First-principles data

PBE run on Cd8Zn3HgS2Se10 (#1), Sb at the Se position (SbSe) (site 4 of 10), 1-in-10 replacement finished: substitution energy = 1.91 eV
PBE run on Bi2Sb2SeTe2S3, freestanding sheet (remark: doubtful: the cell and its end members may not have kept one structure) finished: energy of mixing from Bi2Sb2SeTe5 and Bi2Sb2SeS5 as such sheets = -0.800 meV/atom
LDA run on alpha-GeTe (#160), ε_biaxial = -1.6%, strain plane (0001) finished: calculated widest gap near the Fermi level = 0.230 eV, calculated gap between filled and empty levels = 0.230 eV; vs expt.: unstrained GeTe (distorted rock salt, R3m): band gap = 0.6 eV
PBE run on A15 V3Al, Ga at the Al position (Ga_Al), 1-in-8 replacement finished: lattice constant a = 4.814 Å, mean distance from the doped site to its 12 nearest neighbours = 2.696 Å, change in volume per atom = -0.142 %
revPBE run on BN (#42), freestanding sheet, 1L nanosheet finished: electron affinity = 1.09 eV; vs expt.: BN (cubic, F-43m): electron affinity = -0.3 eV
LDA run on HfGe2SiO8 (Pmmm), In substituting for Ge (site 1 of 2), 1 in 6 (remark: doubtful: the moment doesn't fit the electron count, so bands are partly filled on this k-mesh) finished: net spin moment of the cell = 0.858 μB, largest spin moment on one atom = 0.128 μB
PBEsol run on NaGaO2 (#166) finished: lattice constant a = 2.990 Å, lattice constant c = 16.02 Å
PBEsol run on MnFeGaBi(100) surface (#31), film 6.2 angstroms in thickness finished: surface energy = 1.15 J/m2
r2SCAN run on YP (Fm-3m) finished: volume = 22.9 Å³/atom; vs expt.: volume = 22.69 Å³/atom (diffraction)
LDA run on ScGe2SbSe5 (#156), freestanding sheet, 1L nanosheet (remark: doubtful: it includes the strain energy of another functional's geometry) finished: energy of formation = -0.59 eV/atom
PBE0 run on Mn2VPO7 (#8) finished: largest spin moment on one atom = 4.003 μB
PBE run on TiMoAlC (#187), neutral vacant Ti site (VTi), 32 atoms/cell finished: density of states within about 0.4 eV of the Fermi level = 0.513 states/eV per atom
PBEsol run on In3PAs2 (P3m1), (11-20) surface, 8.5 Å film finished: mean distance to the nearest neighbour = 2.570 Å, distance between the film's outermost nuclei = 7.057 Å, shortest distance between two atoms = 2.515 Å
PBE run on TiSiO4(001) surface (#13), film 6.7 angstroms in thickness (remark: doubtful: it includes the strain energy of another functional's geometry) finished: surface energy = 1.08 J/m2
MACE-MPA-0 (machine-learned potential) run on In4N3Br3 (#8) finished: elastic Debye temperature = 169.9 K
PBEsol run on monoclinic MgWO4(010) surface, film 17.3 angstroms in thickness finished: ionization energy = 6.95 eV